Simulation summary

Task: estimate the r2SCAN meta-GGA result for rhombohedral FeTa (#166).
Answer: shear modulus 99 GPa and Young's modulus E 254 GPa
In experiments on Ta0.5Fe0.5 (alloy, R-3m), the Young's modulus is 271 GPa (nanoindentation).

Q: What does r2SCAN meta-GGA give for hexagonal In₃Rh₂La₃ (#189)?
A: The shear modulus is 23 GPa and the Young's modulus E is 63 GPa.

Task: estimate the r2SCAN+rVV10 result for tetragonal GaFe₂CuTe₄ (#121).
Answer: shear modulus 20 GPa and Young's modulus E 53 GPa

Task: estimate the r2SCAN meta-GGA result for monoclinic Th₂C₂Bi (#15).
Answer: shear modulus 39 GPa and Young's modulus E 102 GPa